Simulation summary

- SmBi2O4Cl [P4/mmm]: r2SCAN (on a learned potential's structures, which DFT didn't relax again where its forces were small, with any size correction from that potential's own relaxations) diffusion barrier of interstitial copper along the most favourable path 0.57 eV
- Sb2AsS2 [C2/m], H at an interstitial site: r2SCAN+rVV10, against HSE06's band edges H⁺ interstitial formation energy at the valence band edge 0.94 eV
- Ca3Au [Pnma], (010) facet: r2SCAN meta-GGA surface energy 0.53 J/m2
- Ti4CuN2 [R-3m]: r2SCAN meta-GGA (remark: the magnetic order is undecided) net magnetization 0.12 μ_B/atom
- AcTe [Fm-3m], (210) facet: DFT-LDA surface energy 0.76 J/m2
- PbFCl-type neodymium oxide chloride: r2SCAN+rVV10 mean atomic volume 18.3 A^3/atom; vs experiment: volume 18.25 Å³/atom (diffraction)
- tetragonal Sr8Fe8O23: r2SCAN meta-GGA formation energy -2.31 eV atom⁻¹
- Na2CN2 [C2/m]: r2SCAN+rVV10, without spin-orbit coupling, averaged at 300 K, over all directions average hole effective mass 3.47 m₀
- chervetite (lead(II) pyrovanadate): r2SCAN+U net magnetization 0.00 μ_B/atom
- Y3ThBi4 [Cmmm]: r2SCAN+rVV10 equilibrium crystal shape (ECS) elongation 1.03, Wulff shape flatness 1.002, percentage of total facet area from the dominant form in the equilibrium morphology 67 %, ⟨γ⟩_Wulff 0.70 J/m2, formation energy of a 5 nm nanoparticle -0.843 eV atom⁻¹, Wulff shape sphericity Ψ 0.81
- CaCu5-type ThNi5: r2SCAN meta-GGA (remark: another defect is cheaper) lowest energy change on exchanging the positions of two dissimilar atoms 6.45 eV
- LiGdCu2As2 [P-3m1]: r2SCAN meta-GGA (remark: the magnetic order is undecided) maximum local magnetic moment 7.02 μB, magnetisation μ_0M 0.82 T, magnitude of the spin polarisation P at the Fermi energy 86 %, lowest energy among non-FM spin configurations, referenced to FM 1 meV per magnetic atom
- magnesium hafnate [R-3]: r2SCAN+rVV10 net magnetization 0.00 μ_B/atom
- Zr2Zn3Al [Pmm2]: r2SCAN meta-GGA bulk modulus K 116 GPa
- sodium indium double tungstate [P2/c], (010) facet: band alignment (HSE06, as a correction to r2SCAN+rVV10) lowest carrier injection barrier from CdTe calculated with the HSE06 hybrid functional 0.84 eV, HSE06 hole injection barrier from CdTe at the lowest-energy surface 2.36 eV, conduction-band discontinuity with respect to CdTe (HSE06 hybrid functional, lowest-energy surface) 0.84 eV
- KCuZrS3 [Cmcm]: HSE06 hybrid DFT lowest energy change on exchanging the positions of two dissimilar atoms 2.08 eV
- MnFeO(BO3) [Pnma]: r2SCAN+U computed min. direct gap 0.78 eV
- iron monouranate [Pca2_1]: r2SCAN+U maximum local magnetic moment 3.41 μB, magnetisation μ_0M 0.00 T, lowest energy among non-FM spin configurations, referenced to FM -2 meV per magnetic atom
- Y5Sn3 [P6_3/mcm]: r2SCAN meta-GGA bulk modulus K 66 GPa
- RbC4N5 [P2_1/c]: HSE06 hybrid DFT computed min. direct gap 4.99 eV, computed E_g^SOC 4.99 eV
- CrIr3 [Pm-3m]: r2SCAN meta-GGA lowest energy change on exchanging the positions of two dissimilar atoms 0.97 eV
- rosiaite-type manganese(II) antimonate: HSE06 hybrid DFT computed min. direct gap 2.91 eV; vs experiment: MnSb2O6 (P321): band gap 1.78 eV (nanostructure, photoacoustic spectroscopy)
- K8Pb3SnCl16 [C2/m]: r2SCAN+rVV10 shear modulus 9 GPa, elastic modulus (E) 24 GPa
- CaMg4Au2 [P4_2/mnm], (701) facet: r2SCAN meta-GGA work function 3.40 eV